{"formula": "CaNi5Sn2", "sg": "I4/mcm", "xc": "r2SCAN+rVV10", "maximum local moment m_max [μB]": 0.66, "volume magnetization μ_0M [T]": 0.21, "Fermi-level spin polarization magnitude [%]": 52, "energetic preference for ferromagnetism over the lowest-lying alternative ordering [meV per magnetic atom]": 1}
{"formula": "CsVOF₃", "sg": "P4bm, no. 100", "xc": "r2SCAN+rVV10", "ρ [g/cm³]": 4.49, "decomposition energy (negative if stable) [meV atom⁻¹]": 35, "atomization energy per atom [eV/atom]": 4.97}
{"formula": "KRu₄P₄", "sg": "Cmmm, no. 65", "xc": "r2SCAN+rVV10", "net spin moment [μB per atom]": 0.00}
{"formula": "Cs₃Cu₂Br₅", "sg": "P2₁/m, no. 11", "xc": "LDA", "volume [Å³/atom]": 32.6, "observed": "Cs3Cu2Br5 (Pnma): volume = 35.68 Å³/atom (diffraction)"}
{"formula": "KLiZnS₂", "sg": "I4̄m2, no. 119", "xc": "r2SCAN+rVV10", "ρ [g/cm³]": 2.91, "decomposition energy (negative if stable) [meV atom⁻¹]": -33, "atomization energy per atom [eV/atom]": 3.40}
{"formula": "RbCuI₂", "sg": "I4̄m2, no. 119", "xc": "r²SCAN", "ρ [g/cm³]": 4.81, "decomposition energy (negative if stable) [meV atom⁻¹]": 37, "atomization energy per atom [eV/atom]": 2.72}
{"formula": "GdZnGe", "sg": "P6₃/mmc, no. 194", "xc": "r²SCAN", "volume [Å³/atom]": 20.6}
{"formula": "KBePO4", "sg": "P63", "xc": "r²SCAN", "ρ [g/cm³]": 2.76, "decomposition energy (negative if stable) [meV atom⁻¹]": 12, "atomization energy per atom [eV/atom]": 5.46}
{"formula": "Ti₃VMo₃", "sg": "P2/m, no. 10", "case": "no spin", "xc": "r2SCAN+rVV10", "calculated energy gap [eV]": 0.00}
{"formula": "Pb2(IO3)F3", "sg": "Aem2", "xc": "HSE", "calculated energy gap [eV]": 4.27}
{"formula": "dipotassium triselenide", "sg": "Cmc2₁, no. 36", "xc": "GGA-PBE", "ΔH_f [eV/atom]": -0.81}
{"formula": "Mg₃SbN", "sg": "P6₃/mmc, no. 194", "xc": "r²SCAN", "remark": "the magnetic order is undecided", "net spin moment [μB per atom]": 0.03}
{"formula": "NiCrF₆", "sg": "R3̄, no. 148", "xc": "GGA-PBE", "volume [Å³/atom]": 12.2}
{"formula": "Ba5Pb11F32", "sg": "I4/mmm", "xc": "PBE0", "calculated band-gap energy (incl. SOC) [eV]": 6.09, "ρ [g/cm³]": 6.77, "decomposition energy (negative if stable) [meV atom⁻¹]": 4}
{"formula": "LiMnAs", "sg": "P4/nmm, no. 129", "xc": "r2SCAN+rVV10", "volume [Å³/atom]": 17.9, "observed": "volume = 18.72 Å³/atom (diffraction)"}
{"formula": "niobium oxydiiodide", "sg": "C2, no. 5", "xc": "r2SCAN+rVV10", "net spin moment [μB per atom]": 0.00}
{"formula": "FeBeB4", "sg": "F-43m", "xc": "GGA-PBE", "ΔH_f [eV/atom]": 0.22}
{"formula": "cubic potassium trifluorocuprate(II)", "xc": "r²SCAN", "volume [Å³/atom]": 12.9, "observed": "KCuF3 (I4/mcm): volume = 13.49 Å³/atom (diffraction)"}
{"formula": "TaNb₂Sn", "sg": "Ama2, no. 40", "xc": "GGA-PBE", "volume [Å³/atom]": 18.8}
{"formula": "Cu2CoGeS4", "sg": "I-42m", "xc": "r²SCAN", "ΔH_f [eV/atom]": -0.46}
{"formula": "LaNbF₈", "sg": "Cccm, no. 66", "xc": "r²SCAN", "calculated energy gap [eV]": 4.86}
{"formula": "(POCl₃)(PO₂Cl₃)", "sg": "P1, no. 1", "xc": "r2SCAN+D4", "ρ [g/cm³]": 1.99}
{"formula": "Dy₂ScS₃", "sg": "I4/mmm, no. 139", "xc": "r²SCAN", "remark": "4f moments left out", "net spin moment [μB per atom]": 0.00}
{"formula": "KFe2(PO4)2", "sg": "R-3", "xc": "r²SCAN", "ΔH_f [eV/atom]": -2.16}
{"formula": "HfSn(PO₄)₂", "sg": "C2, no. 5", "xc": "GGA-PBE", "volume [Å³/atom]": 16.4}
{"formula": "RbAsCl6", "sg": "R-3m", "xc": "r2SCAN+rVV10", "calculated energy gap [eV]": 0.73}
{"formula": "Tl₆SBr₄", "sg": "P4/mnc, no. 128", "xc": "HSE", "calculated E_g^dir [eV]": 2.09}
{"formula": "zinc(II) chloride", "sg": "R3̄m, no. 166", "xc": "HSE", "calculated energy gap [eV]": 5.82}
{"formula": "Ba₆Pb₂O", "sg": "P4/mnc, no. 128", "xc": "r2SCAN+rVV10", "net spin moment [μB per atom]": 0.00}
{"formula": "Ni3Sn", "sg": "P63/mmc", "case": "double counting: fixed, kelvin: 600", "xc": "PBEsol+DMFT at 600 K with a fixed double counting", "minimum of the magnetic-ion character at the VBM and at the CBM (DMFT, 0 if gapless or if the gap is set by a wide band) [%]": 0.0}
{"formula": "SrCrAcO₄", "sg": "I4mm, no. 107", "xc": "r2SCAN+U", "net spin moment [μB per atom]": 0.00}
{"formula": "BeHF", "sg": "Pna21", "xc": "r2SCANh", "ΔH_f [eV/atom]": -1.77}